{"compound": "CaPbW2O8", "space_group": "I-4", "system": "at 15 GPa", "method": "DFT (PBEsol)", "V/N [Å³/atom]": 12.0}
{"compound": "Al3P2Sb", "space_group": "#156", "method": "PBE+D4", "V/N [Å³/atom]": 23.0}
{"compound": "PbTe", "space_group": "#63", "method": "MACE-MPA-0 (machine-learned potential)", "V/N [Å³/atom]": 35.8, "experiment": "PbTe (Fm-3m): volume 33.36 Å³/atom (120 K, diffraction)"}
{"compound": "La2ZnTi3O10", "space_group": "#119", "system": "pressurized to 8 GPa", "method": "DFT (PBE)", "V/N [Å³/atom]": 11.9}
{"compound": "Zn2PCl", "space_group": "P3m1", "system": "+1% biaxial strain in the (0001) plane", "method": "SevenNet-l3i5+D3(BJ) (machine-learned potential)", "V/N [Å³/atom]": 22.8}
{"compound": "V5Ni4Si4", "space_group": "#87", "method": "DFT (PBE)", "V/N [Å³/atom]": 12.4}
{"compound": "t-Te", "method": "PET-MAD-S 1.6+D3(BJ) (machine-learned potential)", "V/N [Å³/atom]": 34.8, "experiment": "volume 33.99 Å³/atom (diffraction)"}
{"compound": "ZnSiN2", "space_group": "#160", "system": "pressurized to 5 GPa", "method": "PBE+D3(BJ)", "V/N [Å³/atom]": 10.3}
{"compound": "WCrCN", "space_group": "I-4m2", "system": "at 6 GPa", "method": "DFT (PBEsol)", "V/N [Å³/atom]": 9.2}
{"compound": "TiTaWMo", "space_group": "#35", "system": "+0.8% isotropic strain within the (010) plane", "method": "EAM (force field)", "V/N [Å³/atom]": 16.9}
{"compound": "InSbAlAs3", "space_group": "#44", "method": "PET-OMAD-S (machine-learned potential)", "V/N [Å³/atom]": 28.0}
{"compound": "TaOSe", "space_group": "#31", "method": "DFT (PBEsol)", "V/N [Å³/atom]": 16.6}
{"compound": "TaVF", "space_group": "#8", "method": "DFT (PBEsol)", "V/N [Å³/atom]": 13.3}
{"compound": "NaNbO3", "space_group": "#160", "method": "PET-OMat-S (machine-learned potential)", "V/N [Å³/atom]": 13.1, "experiment": "NaNbO3 (Pbcm): volume 11.88 Å³/atom (diffraction)"}
{"compound": "PdC6", "space_group": "#191", "method": "DFT-LDA", "V/N [Å³/atom]": 9.2}
{"compound": "vacancy-ordered double perovskite Cs2PbCl6", "space_group": "#225", "method": "PW91", "V/N [Å³/atom]": 34.9, "experiment": "volume 31.39 Å³/atom (diffraction)"}
{"compound": "Cu2CdWO4", "space_group": "#107", "method": "PET-MAD-S 1.6 (machine-learned potential)", "V/N [Å³/atom]": 16.9}
{"compound": "TaVO5", "space_group": "#6", "method": "PW91", "V/N [Å³/atom]": 12.8, "experiment": "TaVO5 (Pnma): volume 16.19 Å³/atom (diffraction)"}
{"compound": "Bi2ScAlO6", "space_group": "R3", "method": "DFT (PBEsol)", "V/N [Å³/atom]": 12.2}
{"compound": "ZrTiSiGe", "space_group": "Pm", "system": "at 12 GPa", "method": "MACE-MPA-0 (machine-learned potential)", "V/N [Å³/atom]": 15.8}
{"compound": "Ta2O5", "space_group": "#139", "system": "pressurized to 2 GPa", "method": "PET-OMAD-S (machine-learned potential)", "V/N [Å³/atom]": 18.6, "experiment": "Ta2O5 (Pmmm) at ambient pressure: volume 12.73 Å³/atom (diffraction)"}
{"compound": "CuNbO2S", "space_group": "#9", "method": "DFT (PBEsol)", "V/N [Å³/atom]": 13.2}
{"compound": "Cu", "space_group": "Fm-3m", "method": "DFT (PBE)", "V/N [Å³/atom]": 12.0, "experiment": "volume 11.81 Å³/atom (diffraction)"}
{"compound": "Nb3VO8", "space_group": "#10", "system": "-4.5% isotropic strain within the (001) plane", "method": "DFT (PBE)", "V/N [Å³/atom]": 11.1}